Computed values

According to DFT (r2SCAN), Se substituting for Te in Zr6RuTe2 [P31m] (1 in 6) has a lattice constant a of 7.836 Å, a lattice constant c of 3.620 Å, a mean distance from the doped site to its 9 nearest neighbours of 2.934 Å and a change in volume per atom of -1.356 %.

At the DFT (r2SCAN) level, Sn on the Ge site in MgAg2GeS4 [I-4] (1 in 5) shows a lattice constant a of 5.768 Å, a lattice constant c of 10.90 Å, a mean distance from the doped site to its 4 nearest neighbours of 2.408 Å and a change in volume per atom of 1.302 %.

According to DFT (r2SCAN), Bi on the Sb site (site 2 of 2) in Ga3PAsSb [Cm] (12.5% Bi) has a lattice constant a of 21.17 Å, a lattice constant b of 4.053 Å, a lattice constant c of 6.691 Å, a mean distance from the doped site to its 4 nearest neighbours of 2.649 Å and a change in volume per atom of 0.518 %.

At the DFT (r2SCAN) level, Rb3LaCl6 [R-3] shows a lattice constant a of 8.235 Å and a lattice constant c of 19.53 Å.

According to DFT (PBEsol), Hg on the Ag site (site 3 of 4) in Ag2F5 [P-1] (1 in 8) has a lattice constant a of 5.928 Å, a lattice constant b of 5.938 Å, a lattice constant c of 7.546 Å, a mean distance from the doped site to its 4 nearest neighbours of 2.117 Å and a change in volume per atom of 1.229 %.

At the DFT (r2SCAN) level, Hf2ZrNi4Sb4 [I-42m] shows a lattice constant a of 6.053 Å and a lattice constant c of 11.94 Å.

According to DFT (r2SCAN), InGa5N5Sb [P3m1] has a lattice constant a of 3.232 Å and a lattice constant c of 19.94 Å.

According to DFT (r2SCAN), Ag4In19Pb [Cm] has a lattice constant a of 10.17 Å, a lattice constant b of 10.23 Å and a lattice constant c of 11.64 Å.

According to DFT (r2SCAN), ScAsSe [I4/mmm] has a lattice constant a of 3.743 Å and a lattice constant c of 16.88 Å.

At the DFT (r2SCAN) level, Pd on the Ru site in CsCl-type RuAl (1 in 16) shows a lattice constant a of 2.985 Å, a mean distance from the doped site to its 8 nearest neighbours of 2.630 Å and a change in volume per atom of 0.237 %.

At the DFT (r2SCAN) level, Mg3Ag4Al [R-3m] shows a lattice constant a of 4.611 Å and a lattice constant c of 22.68 Å.

At the DFT (r2SCAN) level, Cd on the Ga site (8-fold site) in SrLaGa2 [P-1] (1 in 16) shows a lattice constant a of 4.409 Å, a lattice constant b of 6.364 Å, a lattice constant c of 9.086 Å, a mean distance from the doped site to its 2 nearest neighbours of 2.855 Å and a change in volume per atom of 0.800 %.

At the DFT (r2SCAN) level, Br on the O site in pyrite-type RuO2 (1 in 16) shows a lattice constant a of 4.941 Å, a mean distance from the doped site to its 3 nearest neighbours of 2.235 Å and a change in volume per atom of 6.366 %.

At the DFT (r2SCAN) level, BaPdO3 [C2/m] shows a lattice constant a of 10.02 Å, a lattice constant b of 5.699 Å, a lattice constant c of 5.325 Å, a density of 6.480 g/cm³, a mean distance to the nearest neighbour of 2.160 Å and a β of the conventional cell of 100.3 °.

According to DFT (PBEsol), SmAsTe [Pnma] has a lattice constant a of 7.528 Å, a lattice constant b of 4.038 Å, a lattice constant c of 10.11 Å, a density of 7.624 g/cm³, a mean distance to the nearest neighbour of 2.920 Å and a shortest distance between two atoms of 2.596 Å. Experimentally, it has a = 7.618, b = 4.082, c = 9.991 Å (293 K, diffraction, on the paper's own axes).

According to DFT (r2SCAN), Zr on the Sc site in Sc3PtGa2Al3 [P-62m] (1 in 9) has a lattice constant a of 6.682 Å, a lattice constant c of 4.101 Å, a mean distance from the doped site to its 15 nearest neighbours of 3.135 Å and a change in volume per atom of -0.064 %.

At the r²SCAN+rVV10 level, Nb4WSe10 [Cm] shows a lattice constant a of 5.943 Å, a lattice constant b of 3.431 Å and a lattice constant c of 32.17 Å.

According to DFT (PBEsol), Li on the Cu site in Sr2CuF6 [Cmce] (1 in 4) has a lattice constant a of 16.23 Å, a lattice constant b of 5.708 Å, a lattice constant c of 5.704 Å, a mean distance from the doped site to its 4 nearest neighbours of 1.977 Å and a change in volume per atom of -0.439 %.

At the DFT (r2SCAN) level, ordered AlP0.5As0.5 [R-3m] shows a lattice constant a of 3.626 Å and a lattice constant c of 36.07 Å.

At the DFT (r2SCAN) level, Hf3VC2As2 [P3m1] shows a lattice constant a of 3.358 Å and a lattice constant c of 12.10 Å.

According to DFT (r2SCAN), Ga substituting for In (6-fold site) in Ba2In2O5 [Ima2] (1 in 8) has a lattice constant a of 16.98 Å, a lattice constant b of 6.010 Å, a lattice constant c of 5.894 Å, a mean distance from the doped site to its 6 nearest neighbours of 2.137 Å and a change in volume per atom of -1.907 %.

According to DFT (PBEsol), Co8Pd [I4/mmm] has a lattice constant a of 7.476 Å and a lattice constant c of 3.525 Å.

According to DFT (r2SCAN), Co on the Ru site (site 2 of 2) in RuCu3O6 [R-3] (1 in 4) has a lattice constant a of 8.697 Å, a lattice constant c of 9.053 Å, a mean distance from the doped site to its 6 nearest neighbours of 1.920 Å and a change in volume per atom of -1.788 %.

According to DFT (PBEsol), Rh2O3(II)-type Al2O3 has a lattice constant a of 7.030 Å, a lattice constant b of 4.812 Å and a lattice constant c of 4.950 Å.